Q: What does PBEsol give for La2ScFeO6 [P4/mmm]?
A: The net magnetic moment is 0.23 μB/atom.

Q: What does PBEsol give for ZrGeSiO6 [P2]?
A: The mean electron effective mass is 0.84 m_e.

Task: estimate the PBE+U result for Ag8Cu3Cr2O10 [Cm].
Answer: largest spin moment on one atom 3.440 μB

Task: estimate the PBE+D3(BJ) result for InAlS3 [Cm] (-2% uniaxial strain along [010]).
Answer: static dielectric constant 21.6

Task: estimate the r²SCAN result for thiospinel CuIr2S4 [Fd-3m] (remark: doubtful).
Answer: density of states within about 0.4 eV of the Fermi level 0.487 states/eV per atom

Q: What does LDA give for Al2AsP [P-4m2] (ε_[001] = +3%, uniaxial)?
A: The energy relative to the unstrained cell is 4.882 meV/atom and the uniaxial stress, positive in tension is 2.576 GPa.

Task: estimate the PET-OMat-S (machine-learned potential) result for Li2NiW2O8 [P-1] (+1% biaxial strain in the (010) plane).
Answer: volume 11.0 Å³/atom
Experiment gives unstrained Li2NiW2O8 (P-1) a volume of 10.34 Å³/atom (diffraction).

Task: estimate the PBE result for rock-salt PbTe [Fm-3m] (-0.5% equibiaxial strain in (110)).
Answer: density 7.920 g/cm³, mean distance to the nearest neighbour 3.265 Å, shortest distance from Te to its first shell of neighbours 3.265 Å, longest distance from Te to its first shell of neighbours 3.279 Å and strain normal to the (110) plane 0.336 %
In the lab, unstrained PbTe (Fm-3m) shows a density of 8.16 g/cm³ (given as specific gravity).